{"compound": "SnTiBa2O6", "space_group": "P4/mmm, tetragonal", "system": "-1.2% uniaxial strain along [001]", "method": "PBE", "a [Å]": 4.123, "length of lattice vector c [Å]": 8.084, "mass density [g/cm^3]": 6.493, "average nearest-neighbor distance [Å]": 2.185, "d_min(O–first shell) [Å]": 1.949, "distance from O to its farthest first-shell neighbor [Å]": 2.092}
{"compound": "InGa2NAs2", "space_group": "P3m1", "method": "SevenNet-l3i5 (machine-learned potential)", "ΔE_f [eV atom⁻¹]": 0.0}
{"compound": "YAlO3", "space_group": "R-3c", "experimental value": "YAlO3 (perovskite, Pnma): formation enthalpy = -1813.4 kJ/mol, or -3.7589 eV/atom (298 K)", "method": "AM05", "remark": "doubtful: it includes the strain energy of another functional's geometry", "ΔE_f [eV atom⁻¹]": -3.4}
{"compound": "Ba2ZrTiO6", "space_group": "Pmm2", "system": "+2.25% shear strain between [001] and [100]", "method": "rigid-ion Morse (force field)", "remark": "doubtful", "E_strained − E_unstrained [meV/atom]": 2.148, "tangential stress [GPa]": 2.208}
{"compound": "LuYLa2O6", "space_group": "Pm, monoclinic", "system": "+1.5% uniaxial strain along [100]", "method": "PBE", "distance from Lu to its farthest first-shell neighbor [Å]": 2.381, "average strain perpendicular to the loading direction [%]": -0.366}
{"compound": "Mg2SnSiO6", "space_group": "R3", "system": "+3% uniaxial strain along [0001]", "method": "PBEsol", "remark": "doubtful", "m_h* (harmonic average over directions) [mₑ]": 2.005}
{"compound": "Sr2SeSO2", "space_group": "R3m", "method": "r2SCAN", "remark": "doubtful: it includes the strain energy of another functional's geometry", "ΔE_f [eV atom⁻¹]": -1.9}
{"compound": "Mo2Nb", "space_group": "Fmmm, orthorhombic", "method": "PBEsol", "mass density [g/cm^3]": 9.876, "average nearest-neighbor distance [Å]": 2.703, "a [Å]": 3.168, "lattice parameter b [Å]": 4.511, "length of lattice vector c [Å]": 13.40, "mean bond length between the Nb site and its 8 nearest neighbours [Å]": 2.763}
{"compound": "PbSi3C2Ge2", "space_group": "Cmm2, orthorhombic", "system": "-1% uniaxial strain along [001]", "method": "GFN1-xTB (tight binding)", "DOS within ~0.2 eV of E_F [states/eV per atom]": 0.257, "E_strained − E_unstrained [meV/atom]": 0.695, "uniaxial stress (tension positive) [GPa]": -1.099}
{"compound": "ordered Zr0.5Ti0.5Si", "space_group": "Pmc2_1, orthorhombic", "system": "+0.5% uniaxial strain along [001]", "method": "PBEsol", "distance from Si to its farthest first-shell neighbor [Å]": 2.862, "average strain perpendicular to the loading direction [%]": -0.138}
{"compound": "α-Ga4GeO8", "space_group": "C2/m, monoclinic", "system": "+2% biaxial strain in the (010) plane, other dimensions held", "method": "PBEsol", "m_h* (harmonic average over directions) [mₑ]": 3.073, "E_strained − E_unstrained [meV/atom]": 9.001, "⟨σ_∥⟩ (tension positive) [GPa]": 6.691}
{"compound": "Hg2Zn2S3Se", "space_group": "P3m1", "method": "r2SCAN", "C13 [GPa]": 44.56, "C33 [GPa]": 120.1, "C44 [GPa]": 17.49, "isotropic Poisson ratio (VRH)": 0.350, "longitudinal wave speed c_L in a polycrystal [km s⁻¹]": 3.822, "speed of sound (shear waves, polycrystal) [km s⁻¹]": 1.834}
{"compound": "LaLuAl2O6", "space_group": "R32", "system": "+2% biaxial strain in the (0001) plane", "method": "PBE", "V/N [Å³/atom]": 11}
{"compound": "MgCdZn2O4", "space_group": "Imm2", "method": "revPBE", "remark": "doubtful: it includes the strain energy of another functional's geometry", "relative energy E_rel (reference: P4/mmm ordering) [meV/atom]": -5.061}
{"compound": "ordered Sn0.5Si0.5C", "space_group": "P6_3mc, hexagonal", "method": "r2SCAN", "lowest zone-center optical phonon frequency (negative if imaginary) [cm-1]": 86.94}
{"compound": "ordered SnS1.25Se0.75", "space_group": "Pm, monoclinic", "system": "Pm order with 33% unlike pairs", "method": "revTPSS", "remark": "doubtful: it includes the strain energy of another functional's geometry", "total energy minus that of the Pm configuration in which 50% of pairs are unlike [meV/atom]": 2.742}
{"compound": "ReVSe4", "space_group": "P-3m1, trigonal", "system": "at 0.5 GPa", "method": "rev-vdW-DF2", "net spin moment [μB/atom]": 0.1}
{"compound": "Zn2MgO3", "space_group": "P3m1, trigonal", "experimental value": "Zn2MgO3 (alloy, P63mc): band gap = 3.99 eV (film, optical transmission)", "method": "PBE0@PBE", "computed lowest direct bandgap [eV]": 3.868}
{"compound": "ReMoSe4", "system": "atomically thin sheet, +1.6% uniaxial strain in its plane, at right angles to a shortest lattice vector", "method": "PBE", "DOS within ~0.2 eV of E_F [states/eV per atom]": 0.480, "E_strained − E_unstrained [meV/atom]": 1.715, "in-plane uniaxial stress (+ tensile, − compressive) [N/m]": 1.241}
{"compound": "CoHfSi", "space_group": "F-43m, cubic", "method": "MACE-MPA-0 (machine-learned potential)", "remark": "without LO-TO splitting", "maximum zone-center phonon frequency (no LO-TO splitting) [cm-1]": 286}
{"compound": "Ge7Si3", "space_group": "R3m", "system": "+4.5% uniaxial strain along [0001], other dimensions held", "method": "HSE06", "remark": "doubtful: the step to a band edge, which was taken from another method's bands, may not hold here", "computed lowest direct bandgap [eV]": 0.610}
{"compound": "PbGe", "space_group": "F-43m, cubic", "system": "at 4.5 GPa", "method": "LDA", "DOS(E_F) [states/eV per atom]": 0.165}
{"compound": "rutile TiO2", "system": "+2.4% biaxial strain in the (100) plane", "method": "GFN1-xTB (tight binding)", "E_strained − E_unstrained [meV/atom]": 8.657, "⟨σ_∥⟩ (tension positive) [GPa]": 6.242}
{"compound": "GeSi4C", "space_group": "P3m1, trigonal", "method": "r2SCAN", "remark": "doubtful: it includes the strain energy of another functional's geometry", "ΔE_f [eV atom⁻¹]": 0.3}